Task: estimate the PBEsol0 result for substitutional Sb on the Si site (site 2 of 2) in GeSi5N8 (space group #82) (1 out of 10) (remark: doubtful).
Answer: total spin magnetic moment of the cell 0.250 μ_B and highest spin magnetic moment among all atomic sites 0.051 μ_B

Task: estimate the DFT (PBE) result for a neutral Al-on-Ga antisite defect (next to 2 N and 2 P) in Ga3Al3NP5 (space group #8) (periodic cell with 36 atoms).
Answer: mean outward relaxation of the nearest neighbours around the defect -0.076 angstrom and maximum host-atom displacement 0.120 angstrom

Task: estimate the DFT (r2SCAN) result for a neutral Se vacancy (site 2 of 5) in MgCdZn3Se5 (space group Imm2) (30-atom cell, from the pure elements).
Answer: formation energy E_f 3.94 eV

Task: estimate the hybrid DFT (HSE06) result for Zn4Hg4S4TeSe3 (space group #156).
Answer: calculated energy gap 1.02 eV

Task: estimate the DFT (PBE) result for the zincblende InAs(110) surface (slab thickness = 13.1 Å).
Answer: mean nearest-neighbor separation 2.663 angstrom, separation of the film's two opposite outermost atomic planes 11.47 angstrom and smallest interatomic separation 2.648 angstrom

Task: estimate the DFT (PBEsol) result for LiLa2TaO6 (space group #14).
Answer: formation energy -3.23 eV/atom

Task: estimate the HSE06@PBE result for the (110) surface of zinc-blende InP (space group F-43m) (8.4 Å film).
Answer: calculated energy gap 1.83 eV
Measurements on bulk InP (cubic, F-43m) find a band gap of 1.34 eV (293 K).

Q: What does PET-OMat-S (machine-learned potential) give for Li4SiCPN3 (space group #38)?
A: The formation energy is -0.40 eV/atom.

Q: What does DFT (PBEsol) give for the (001) surface of Co2Ni3 (space group Immm) (12.2 Å film)?
A: The density of electronic states g(E) within roughly 0.2 eV on either side of the Fermi level is 1.246 states/eV per atom, the spin polarization around the Fermi energy is -76.07 % and the highest spin magnetic moment among all atomic sites is 1.871 μ_B.

Q: What does PBE+D3(BJ) give for a neutral missing Mo atom in TaMoS4 (space group #187) ((0001)-oriented, in-plane biaxial strain of +1%, supercell size 24 atoms)?
A: The mean outward relaxation of the nearest neighbours around the defect is 0.055 angstrom and the maximum host-atom displacement is 0.070 angstrom.

Task: estimate the DFT (PBEsol) result for the (101) surface of PdPb2 (space group I4/mcm) (9.1 Å film) (remark: doubtful).
Answer: density of electronic states g(E) within roughly 0.2 eV on either side of the Fermi level 0.558 states/eV per atom

Task: estimate the HSE06@PBE result for a 2D sheet of Hf2ZrSe6.
Answer: electron affinity (EA) 4.65 eV

Q: What does DFT (PBE) give for VNbO4 (space group I-4m2)?
A: The magnetization M is 0.31 μB/atom.

Q: What does SevenNet-0+D3(BJ) (machine-learned potential) give for a neutral interstitial H atom in rocksalt NaF (supercell of 32 atoms, under fluorine-rich conditions)?
A: The formation energy E_f is 2.62 eV.

Q: What does HSE06+D3(BJ) give for the zincblende CuI(110) surface (slab thickness = 6.3 Å)?
A: The calculated energy gap is 2.02 eV.
When bulk CuI (F-43m) is measured, the band gap is 3.12 eV.

Task: estimate the DFT (r2SCAN) result for Zr2CSn MAX phase (space group P63/mmc).
Answer: a-axis lattice constant 3.376 angstrom and c lattice constant 14.66 angstrom
Experimentally, it has a = 3.358, c = 14.57 Å (211 MAX phase).

Q: What does LDA (VWN) give for Pd5Pt3GeSi7 (space group Pm)?
A: The calculated energy gap is 0.00 eV.

Task: estimate the DFT (PBEsol) result for a neutral missing Rb atom in RbTl2Bi (space group #139) ((001) biaxial strain ε = -0.8%, 32-atom cell, relative to the pure elements).
Answer: formation energy E_f 1.01 eV

Task: estimate the PW91 result for a film, in (111) orientation, of Rh (~11 Å thick).
Answer: density of electronic states g(E) within roughly 0.2 eV on either side of the Fermi level 1.524 states/eV per atom

Q: What does DFT (r2SCAN) give for HfZrC (space group #31)?
A: The a-axis lattice constant is 3.383 angstrom, the lattice constant b is 5.458 angstrom and the c lattice constant is 5.453 angstrom.

Task: estimate the DFT (PBEsol) result for the Ta2O5(010) surface (space group #65) (slab thickness = 19.5 Å).
Answer: ionization potential (IP) 5.65 eV

Q: What does DFT (r2SCAN) give for the PdSe2(100) surface (space group #205) (slab thickness = 12.4 Å)?
A: The electron work function is 5.06 eV.
In the lab, PdSe2 (puckered pentagonal layered, Pbca) shows a work function of 4.88 eV (film, 20 layers, Kelvin probe force microscopy).

Q: What does PBE+D3 give for a 2D sheet of Cd2SbPS6 (space group #8) (1-layer-thick film)?
A: The hole eff. mass (directional harmonic avg.) is 0.607 m₀.

Task: estimate the r2SCAN+D3(BJ) result for a 2D sheet of Bi2Te2Se (space group #160) (1-layer-thick film) (remark: doubtful).
Answer: electron affinity (EA) 4.68 eV